GGA-PBE run on trigonal intermetallic PtCuAl₃ [#156], V_Al⁰ center (next to 6 Al, 3 Cu and 2 Pt), +2% biaxial (0001) strain, 45-atom supercell, elemental reference states (remark: doubtful) finished: defect formation energy = 1.18 eV
MACE-MPA-0 (machine-learned potential) run on tetragonal ruthenium nickel silicide (RuNiSi₄) [#123], (1 0 1) facet, 9.5 Å slab finished: surface energy = 1.15 J/m2
r²SCAN run on trigonal palladium nickel silicide (PdNiSi) [#157] finished: density of states within about 0.4 eV of the Fermi level = 0.215 states/eV per atom
r2SCAN+D3(BJ) run on InSb-I (remark: doubtful: the gap is so narrow that the bands may be crossed or inverted) finished: calculated band gap = 0.12 eV; vs measured: band gap 0.17 eV (zincblende, 300 K)
RPBE+SOC run on α-SnSe, two-dimensional structure, 1 layer thick finished: electron affinity = 3.20 eV; vs measured: SnSe (orthorhombic (GeS-type, Pnma)): electron affinity 4.03 eV ((100) face, photoemission plus optical absorption)
GGA-PBEsol run on L10 NiFe [P4/mmm], (110) surface, 5.2 Å film finished: surface energy = 2.74 J/m2
GGA-PBEsol run on B19 WIr(1 0 0) surface, 6.7 Å slab finished: density of states within about 0.2 eV of the Fermi level = 0.939 states/eV per atom
SevenNet-l3i5 (machine-learned potential) run on monoclinic tin silicide (Sn₃Si₄) [#8], V_Si⁰ center (site 8 of 8), supercell size: 42 atoms, chemical potential limit: Si-rich finished: defect formation energy = -0.42 eV